β-MoGe2 (I4/mmm, tetragonal), ε_biax = -1% in the (001) plane by DFT-LDA => theoretical E_g 0.00 eV [lab value: unstrained MoGe2 (phase not stated): band gap 0 eV (metallic, no gap)]
ordered SrZr0.5Ti0.5O3 (Pmm2, orthorhombic), at p = 6 GPa by GGA-PBEsol => theoretical E_g 2.42 eV
ordered Cd0.875Zn0.125S (P3m1, trigonal), keeping the Cd7ZnSe8 lattice by GLLB-SC => theoretical E_g 2.08 eV
TiSiO4 (Cmmm, orthorhombic) by HSE06 hybrid DFT => theoretical E_g 2.73 eV
ordered Mg0.5Cd0.5S0.5Se0.5 (R3m, rhombohedral) by GGA-PBEsol => theoretical E_g 0.72 eV
InAlS3 (Cm, monoclinic) by HSE06 hybrid DFT => theoretical E_g 1.96 eV
FeCo3 (Pmmm, orthorhombic) by DFT-LDA => theoretical E_g 0.00 eV
cubic Sr2NiWO6 by MS2 => theoretical E_g 2.28 eV [lab value: Sr2NiWO6 (I4/m): band gap 3.3 eV (powder, UV-vis diffuse reflectance)]
HfSiO4 (F-43m, cubic), ε_biax = -1.5% in the (001) plane by GGA-PBE => theoretical E_g 4.76 eV [lab value: unstrained HfSiO4 (amorphous): band gap 6.0 eV]
Au3CuSn2 (Immm) by r2SCAN meta-GGA => theoretical E_g 0.00 eV
ScGaAl2N4 (Cm), at 10 GPa by MS2 => theoretical E_g 3.41 eV
AgBiNCl (R3m, rhombohedral) by HSE06 hybrid DFT => theoretical E_g 1.38 eV
ordered In0.5Al0.5Tl2Sb3 (Cm, monoclinic) by GGA-PBEsol => theoretical E_g 0.00 eV
ordered CuIn0.75Ga0.25O2 (P2/m, monoclinic), at p = 12 GPa by GGA-PBEsol => theoretical E_g 0.64 eV
Tl2ZnCl4 (P21) by HSE06@PBE => theoretical E_g 4.90 eV
SrSnTi2O6 (P4mm) by HSE03 => theoretical E_g 2.10 eV
anatase TiO2 (I41/amd), -1.5% biaxial strain in the (001) plane by GW (G0W0 from PBEsol) => theoretical E_g 3.89 eV [lab value: unstrained TiO2 (anatase, I41/amd): band gap 3.2 eV]
B8N7P (Pm, monoclinic), ε_[010] = -0.8%, uniaxial by GFN1-xTB (tight binding) => theoretical E_g 3.78 eV
ordered Hf0.5Zr0.5Ni3 (P-6m2, hexagonal) by vdW-DF-C09 => theoretical E_g 0.00 eV
TaNbO5 (I4mm, tetragonal) by HSE06 hybrid DFT => theoretical E_g 2.65 eV
AlAsS2Se2 (P-4, tetragonal), ε_[110] = -1%, uniaxial by HSE06@PBE => theoretical E_g 1.97 eV
ordered Sn0.5Ge0.5O2 (P2/c, monoclinic), ε_biax = +1% in the (001) plane by HSE06@PBE => theoretical E_g 2.72 eV
Ge3Si3N8 (R3) by HSE06@PBE => theoretical E_g 4.44 eV
In2GeSiO7 (Cm), -1% biaxial strain in the (010) plane by RPBE+D3 => theoretical E_g 2.74 eV